First-principles data

Q: What does HSE06 give for Sr2Mn2BiSbH2 (P4mm)?
A: The magnetization M is 0.00 Bohr magnetons per atom.

Task: estimate the harmonic phonons (r²SCAN, with PBEsol+U's Born charges) result for NiAs-type vanadium monotelluride.
Answer: lowest optical phonon frequency ω_opt(Γ) in r2SCAN (< 0 if imaginary) 134 1/cm, highest Γ-point phonon frequency without LO-TO splitting (r2SCAN) 211 1/cm, lowest cell-doubling phonon frequency (r2SCAN, negative if imaginary) 82 1/cm, largest imaginary phonon frequency (r2SCAN, given as negative, 0 if none) 0 1/cm, maximum phonon frequency (r2SCAN) 224 1/cm and avg. phonon freq. (DFT, r2SCAN) 150 1/cm

Task: estimate the r²SCAN+U result for SmBiAl2Mo2O12 (Pc).
Answer: E_form -2.57 eV/atom

When SeOF2 (Pca21) is measured, the volume is 16.44 Å³/atom (diffraction).
Task: estimate the r²SCAN+D4 result for seleninyl fluoride (SeOF2) (Pca21).
Answer: atomic volume 15.7 Å^3/atom

Task: estimate the r²SCAN+rVV10 result for Ba3Sb (C2/m).
Answer: current spin polarization P (majority minus minority) 84 %, rms Fermi velocity 1.71 10⁵ m/s, minimum plasma energy ħω_p over all directions 0.55 eV, resistivity–mean free path product 182.7 10⁻¹⁶ Ω m², minimum ρλ over the transport axes 129.8 10⁻¹⁶ Ω m² and highest ρλ among the transport axes 279.5 10⁻¹⁶ Ω m²

Q: What does r²SCAN+rVV10 give for SnSiS4 (C2/m)?
A: The B0 is 32 GPa.

Q: What does ensemble Monte Carlo (on r²SCAN's valleys corrected by HSE06) give for zinc-blende gallium phosphide (bands: hse06, direction: fastest, kelvin: 300, field: 100, length: 50)?
A: The electron mobility parallel to the electric field (Monte Carlo) is 250 cm²/Vs.

Q: What does r²SCAN+rVV10 give for the Cs2ZnSnS4(001) surface (C2/c)?
A: The E_vac − E_VBM is 4.71 eV.

Q: What does r²SCAN's bands fitted to HSE06's (with spin-orbit coupling) give for wurtzite AlSb (P63mc) (temperature: 300, bands: hse06, carriers: holes, doping: 19)?
A: The bandgap of the input band structure (HSE06 with SOC) is 1.39 eV.

Q: What does r²SCAN+rVV10 give for Li22Cu7Ge7Te4 (R3m)?
A: The atomic volume is 15.5 Å^3/atom.

Q: What does r²SCAN+rVV10 give for the (110) surface of CdIn (P4/mmm)?
A: The specific surface energy is 0.63 J/m2.

Task: estimate the r²SCAN+rVV10 result for PbBiTeI3 (P-4m2).
Answer: atomic volume 41.4 Å^3/atom